First-principles data

According to r2SCAN, rhombohedral Al₃O₃N in No. 166 has a K0 of 234 GPa.
According to r2SCANh, orthorhombic Mo₈AlGa₁₅O₄₈ in No. 42 has a volume of 10 Å^3/atom.
At the PBEsol level, Sn3Te2Se in P-3m1 shows an elastic shear modulus of 31 GPa and a Young's modulus (Y) of 78 GPa.
According to the study of a defect (r2SCAN, against HSE06's band edges), interstitial Li in MgF2 in Pbcn has a defect formation energy for a midgap Fermi level, minimized over the allowed atomic chemical potentials of -1.68 eV and an interstitial formation energy at mid-gap (elemental reference) of -2.28 eV.
According to r2SCAN+U+rVV10, the (0001) surface of Mg4NiO4(OH)2 in P-3 has an ionisation energy of 3.1 eV.
At the r2SCAN+rVV10 level, the (001) surface plane of monoclinic Sn₃S₄ in No. 12 shows an ionisation energy of 5.4 eV.
At the r2SCAN+rVV10 level, orthorhombic TiGeTe₄ in No. 36 shows a D_calc of 6.17 g cm⁻³, an E_compound − E_competing phases of 8 meV atom⁻¹ and a cohesive energy of 3.60 eV per atom.
At the r2SCAN+rVV10 level, triclinic Hf₅LiTe₁₀ in No. 2 shows a volume of 29 Å^3/atom.
At the r2SCAN level, spinel zinc gallate (remark: no self-trapped carrier was found) shows a self-trapping energy EST for electrons of 0.00 eV.
According to r2SCAN, hexagonal Mn₆SmGe₆ in No. 191 has a ΔHf of -0.3 eV per atom.
In the lab, MgTiO3 (R-3) shows a volume of 10.25 Å³/atom (diffraction). At the HSEsol level, geikielite (magnesium titanate) in No. 148 shows a volume of 10 Å^3/atom.
According to r2SCAN+rVV10, the (1̄11) surface plane of triclinic InI₂Br in No. 1 has a surface energy of 0.2 J/m^2.
At the r2SCAN level, tetragonal lithium iron arsenide (LiFeAs) in No. 129 shows an elongation ratio of the Wulff shape of 1, a flatness of the Wulff construction of 2.42, a percentage of total facet area from the dominant form in the equilibrium morphology of 45 %, an average surface energy γ_avg of the Wulff particle of 0.654 J/m^2, a formation energy of a 5 nm nanoparticle of -0.398 eV per atom and a sphericity of the Wulff shape of 0.82.
At the r2SCAN level, trigonal ordered Hf₀.₅Zr₁.₅N in No. 164 shows a D_calc of 8.24 g cm⁻³, an E_compound − E_competing phases of 29 meV atom⁻¹, a cohesive energy of 6.85 eV per atom and a DOS at EF of 0.68 per eV per atom.
At the r2SCAN+rVV10 level, tetragonal AlInRaSe₄ in No. 125 shows a D_calc of 5.07 g cm⁻³, an E_compound − E_competing phases of 11 meV atom⁻¹ and a cohesive energy of 4.04 eV per atom.
According to the study of a defect (r2SCAN+rVV10, against HSE06's band edges), Pt on Ag's site in Ag2HgSiTe4 in I-42m has a defect formation energy for a midgap Fermi level, minimized over the allowed atomic chemical potentials of 2.12 eV.
At the r2SCAN level, cubic SnW₃₁ in No. 225 shows a magnetization M of 0.0 μB/atom.
At the r2SCAN+D4 level, Ce2PI2 in P-3m1 shows a volume of 35 Å^3/atom.
According to r2SCAN+rVV10, cubic La₄O in No. 221 has a largest atomic magnetic moment of 0.08 μ_B, a magnetic polarization J of 0.03 T and an unsigned degree of spin polarisation at EF of 7 %.
According to r2SCAN, the (112) surface plane of tetragonal Cu₂Hf in No. 139 has an E_vac − EF of 3.5 eV.
According to r2SCAN, the (221) surface plane of triclinic Pd₄Ge in No. 2 has an E_vac − EF of 4.9 eV.
According to r2SCAN, orthorhombic AlGa₂InO₆ in No. 33 has a volume of 11 Å^3/atom.
According to r2SCAN, the (201̄) surface plane of monoclinic V₃₂N₃ in No. 10 has a surface energy of 2.9 J/m^2.
According to B3LYP, Ba8Sr7Bi8In8ZrO48 in P1 has a volume of 15 Å^3/atom.
According to MS2, orthorhombic PdMg₄Y in No. 51 has a magnetization M of 0.0 μB/atom.
At the r2SCAN level, MgNiGa4 in Cmcm shows a minimum anti-site pair energy of 0.66 eV.
At the r2SCAN+rVV10 level, LiCdInSe3 in Cm shows a K0 of 40 GPa.
Experiment gives SnZnCuAgSe4 (alloy, I-4) a band gap of 1.12 eV (film). According to HSE06, kesterite SnZnCuAgSe₄ has a theoretical band gap Eg of 1.0 eV.
At the learned potential, on a structure that it relaxed and DFT didn't level, the (100) surface plane of monoclinic iron germanide (slab: large) shows a MLIP adsorption energy of H (MLIP-relaxed structure, no DFT relaxation) of -0.52 eV, a MLIP adsorption energy of N (MLIP-relaxed structure, no DFT relaxation) of 0.53 eV and a hydrogen adsorption energy minus nitrogen adsorption energy from a machine-learning force field (MLFF), on an MLFF-optimised structure not optimised by DFT of -1.044 eV.
According to r2SCAN+rVV10, PbZnO3 in R-3 has a volume of 12 Å^3/atom.
At the r2SCAN level, Mo3Fe3C in Fd-3m shows a volume of 12 Å^3/atom.
At the PET-MAD, on structures that it relaxed and DFT didn't level, the (110) surface of K3AuSi4 in Pmmn (remark: on (110), nearest to K and Si) shows an Ea(H₂(g) dissociative adsorption, MLIP//MLIP) of 1.11 eV, an ETS for H₂ dissociation (relaxed and evaluated with an ML potential) of 1.11 eV and a MLIP energy of adjacent coadsorbed H₂ fragments (MLIP-relaxed structures) of 1.10 eV.